When Sr₃Pt₂Zn (#62) is calculated with DFT-PBEsol, the volume is 26.9 Å³ per atom. We ran HSEsol on K₇TlCa₈Bi₈Cl₄₈ (#147) and found that its volume is 32.1 Å³ per atom. We ran DFT-r2SCAN on SrCrO₄ (strontium chromate(VI)) (#14) and found that its volume is 14.3 Å³ per atom. Experimentally, it has a volume of 14.26 Å³/atom (diffraction). When A15 Ti₃Sb is calculated with DFT-r2SCAN, the volume is 17.9 Å³ per atom. Experiment gives Ti3Sb (Pm-3n) a volume of 17.76 Å³/atom (diffraction). When Mg₂HgZn₂Se₅ (#119) is calculated with r²SCAN+rVV10, the volume is 25.1 Å³ per atom. We ran r²SCAN+rVV10 on LuCoC₂ (#38) and found that its volume is 11.2 Å³ per atom. When Nd2Hf2O7 (Fd-3m) is calculated with DFT-HSE06, the volume is 13.8 Å³ per atom. When MgNiIr (#74) is calculated with DFT-r2SCAN, the volume is 14.4 Å³ per atom. When Mg₁₈Hg₁₇MnS₃₆ (#5) is calculated with r²SCANh, the volume is 24.0 Å³ per atom. We ran r²SCAN+rVV10 on Cd₃ZnS₄ (#215) and found that its volume is 23.4 Å³ per atom. We ran DFT-r2SCAN on YCoSn (#62) and found that its volume is 21.1 Å³ per atom. When V₁₆H (#115) (no spin) is calculated with DFT-r2SCAN, the volume is 12.7 Å³ per atom. We ran DFT-r2SCAN on LiNbO3-type FeScO₃ and found that its volume is 10.8 Å³ per atom. We ran DFT-PBEsol on Ta₅GaSn₂ (#140) and found that its volume is 17.8 Å³ per atom. When orthorhombic germanium disulphide (#43) is calculated with HSE06+D3, the volume is 24.5 Å³ per atom. Experimentally, it has a volume of 24.82 Å³/atom (diffraction). When SrSi6N8 (Imm2) is calculated with DFT-r2SCAN, the volume is 11.7 Å³ per atom. As measured, it has a volume of 11.64 Å³/atom (diffraction). When In₃Al₅O₁₂ (#230) is calculated with DFT-HSE06, the volume is 10.3 Å³ per atom. When MgHgSi2As4 (I-4) is calculated with HSEsol, the volume is 23.1 Å³ per atom. When Th3P4-type Nd₃Se₄ is calculated with r²SCAN+rVV10, the volume is 25.1 Å³ per atom. When Ca₈Y₇Bi₈SnSe₃₂ (#12) is calculated with HSEsol, the volume is 28.0 Å³ per atom. When Sc₃O₄Br (#63) is calculated with DFT-r2SCAN, the volume is 14.1 Å³ per atom. When Ta₃Mo (#71) is calculated with DFT-r2SCAN, the volume is 17.4 Å³ per atom. When MgVSi₂O₆ (#15) is calculated with r²SCAN+U, the volume is 11.1 Å³ per atom. We ran DFT-r2SCAN on Na₅GaGe₂ (#11) and found that its volume is 26.1 Å³ per atom.